* orthorhombic InS [Pnnm]: r2SCAN+rVV10 atomic volume 24 Å3/atom [expt.: volume = 23.29 Å³/atom (diffraction)]
* CrP<sub>3</sub>O<sub>9</sub> [Cc]: r2SCAN+U atomic volume 12 Å3/atom [expt.: volume = 11.93 Å³/atom (diffraction)]
* tetragonal BiOBr [P4/nmm]: HSE06+D3 atomic volume 20 Å3/atom [expt.: volume = 20.64 Å³/atom (diffraction)]
* Ba<sub>4</sub>O<sub>3</sub> [R-3m]: optB86b-vdW atomic volume 26 Å3/atom
* K4CoMo3O12 [P-1]: r2SCAN+U atomic volume 18 Å3/atom
* LaBa<sub>4</sub>O<sub>5</sub> [I4]: r2SCAN+rVV10 atomic volume 20 Å3/atom
* InSr<sub>2</sub>LiB<sub>4</sub>O<sub>10</sub> [P2<sub>1</sub>/c]: r2SCANh atomic volume 11 Å3/atom [expt.: volume = 11.30 Å³/atom (diffraction)]
* GaAu<sub>3</sub>Ba<sub>4</sub> [Pmm2]: DFT (r2SCAN) atomic volume 34 Å3/atom
* B2 BePd [Pm-3m]: DFT (r2SCAN) atomic volume 11 Å3/atom [expt.: volume = 11.13 Å³/atom (diffraction)]
* orthorhombic BaGe<sub>2</sub>: DFT (r2SCAN) atomic volume 31 Å3/atom [expt.: BaGe2 (I41/amd): volume = 27.76 Å³/atom (diffraction)]
* zincblende MgTe: DFT (r2SCAN) atomic volume 34 Å3/atom [expt.: MgTe (P63mc): volume = 33.00 Å³/atom (diffraction)]
* Ni<sub>2</sub>Tm<sub>6</sub>Si [Immm]: DFT (r2SCAN) atomic volume 23 Å3/atom